With r²SCAN, we obtain for orthorhombic Al₆P₅As in #21 (+0.8% uniaxial strain along [010]) an a of 5.491 Å, a lattice parameter b of 16.65 Å, a unit cell dimension c of 5.491 Å, a ρ of 2.591 g/cm3, a nearest-neighbor distance averaged over all atoms of 2.380 Å and a minimum first-shell distance around Al of 2.373 Å. Calculations on rhombohedral HfSi₅C₆ in #146 with r²SCAN yield an a of 5.530 Å, a unit cell dimension c of 15.13 Å, a ρ of 4.862 g/cm3, a nearest-neighbor distance averaged over all atoms of 1.901 Å, a minimum first-shell distance around Si of 1.846 Å and a first-shell Si bond distance (max.) of 1.990 Å. Calculations on orthorhombic ordered Al₀.₂₅In₀.₂₅Ga₀.₅As₀.₇₅Sb₀.₂₅ in #38 (+4.5% biaxial strain in the (001) plane) with r²SCAN yield an a of 4.345 Å, a lattice parameter b of 8.743 Å, a unit cell dimension c of 11.32 Å, a ρ of 4.848 g/cm3, a nearest-neighbor distance averaged over all atoms of 2.573 Å and a minimum first-shell distance around In of 2.635 Å. Calculations on tetragonal MgBeZn₂O₄ in #121 with HSE06 yield an a of 4.393 Å, a unit cell dimension c of 8.605 Å, a ρ of 4.562 g/cm3 and a nearest-neighbor distance averaged over all atoms of 1.786 Å. Calculations on tetragonal Cu₂HgPbS₄ in #121 (at 4 GPa) with r²SCAN yield an a of 5.526 Å, a unit cell dimension c of 11.02 Å, a ρ of 6.545 g/cm3, a nearest-neighbor distance averaged over all atoms of 2.328 Å, a minimum first-shell distance around S of 2.257 Å and a first-shell S bond distance (max.) of 2.557 Å. Calculations on monoclinic WNb in #11 with r²SCAN yield an a of 2.787 Å, a lattice parameter b of 4.551 Å, a unit cell dimension c of 5.371 Å, a ρ of 13.70 g/cm3, a nearest-neighbor distance averaged over all atoms of 2.768 Å and a mean bond length at the Nb site for 8-fold coordination of 2.798 Å. Calculations on orthorhombic Rb₄AuI₃ in #65 (at 2 GPa) with r²SCAN yield an a of 9.887 Å, a lattice parameter b of 13.98 Å, a unit cell dimension c of 4.946 Å, a ρ of 4.466 g/cm3, a nearest-neighbor distance averaged over all atoms of 3.456 Å and a minimum first-shell distance around Au of 3.413 Å. With r²SCAN, we obtain for cubic HfGe in #225 an a of 5.407 Å, a ρ of 10.55 g/cm3, a nearest-neighbor distance averaged over all atoms of 2.704 Å and a mean bond length at the Ge site for 6-fold coordination of 2.704 Å. Calculations on cubic Ba₂HoSbO₆ in #225 with PBEsol (remark: not the ground state) yield an a of 8.393 Å, a ρ of 7.385 g/cm3, a nearest-neighbor distance averaged over all atoms of 2.210 Å, a minimum first-shell distance around O of 1.994 Å and a first-shell O bond distance (max.) of 2.202 Å. When it is measured, a = 8.412 Å (neutron powder diffraction). With r²SCAN, we obtain for monoclinic ordered Ba₀.₅Sr₀.₅F in #12 an a of 7.705 Å, a lattice parameter b of 4.451 Å, a unit cell dimension c of 7.104 Å, a ρ of 3.844 g/cm3, a nearest-neighbor distance averaged over all atoms of 2.503 Å and a mean bond length at the Ba site for 6-fold coordination of 2.716 Å. Calculations on orthorhombic ordered Cd₀.₄Zn₀.₆S₀.₄Se₀.₆ in #44 (-1.5% uniaxial strain along [010]) with r²SCAN yield an a of 4.029 Å, a lattice parameter b of 3.988 Å, a unit cell dimension c of 29.27 Å, a ρ of 5.098 g/cm3, a nearest-neighbor distance averaged over all atoms of 2.459 Å and a minimum first-shell distance around S of 2.365 Å. With r²SCAN, we obtain for cubic disodium tungstate (Na₂WO₄) in #227 an a of 9.084 Å, a ρ of 5.207 g/cm3 and a nearest-neighbor distance averaged over all atoms of 1.960 Å. In the lab, Na2WO4 (Fd-3m) shows a = 9.122 Å (cubic spinel, ceramic, 300 K, powder XRD). Calculations on LuZrTi2P2 in I4mm with r²SCAN yield an a of 3.746 Å, a unit cell dimension c of 14.61 Å, a ρ of 6.867 g/cm3, a nearest-neighbor distance averaged over all atoms of 2.670 Å, a minimum first-shell distance around Ti of 2.622 Å and a first-shell Ti bond distance (max.) of 2.650 Å. Calculations on orthorhombic YNi₂SiP in #42 with r²SCAN yield an a of 5.493 Å, a lattice parameter b of 5.506 Å, a unit cell dimension c of 9.453 Å, a ρ of 6.165 g/cm3, a nearest-neighbor distance averaged over all atoms of 2.417 Å and a mean bond length at the P site for 5-fold coordination of 2.291 Å. With HSE06, we obtain for tetragonal ordered AgIn₀.₅Ga₀.₅Te₂ in #82 an a of 6.454 Å, a unit cell dimension c of 12.50 Å, a ρ of 5.811 g/cm3, a nearest-neighbor distance averaged over all atoms of 2.706 Å, a minimum first-shell distance around Ga of 2.644 Å and a first-shell Ga bond distance (max.) of 2.644 Å. With r²SCAN, we obtain for monoclinic PbSi₅ in #12 (+2.4% biaxial strain in the (001) plane) an a of 18.04 Å, a lattice parameter b of 4.093 Å, a unit cell dimension c of 7.936 Å, a ρ of 4.052 g/cm3, a nearest-neighbor distance averaged over all atoms of 2.413 Å and a minimum first-shell distance around Pb of 2.651 Å.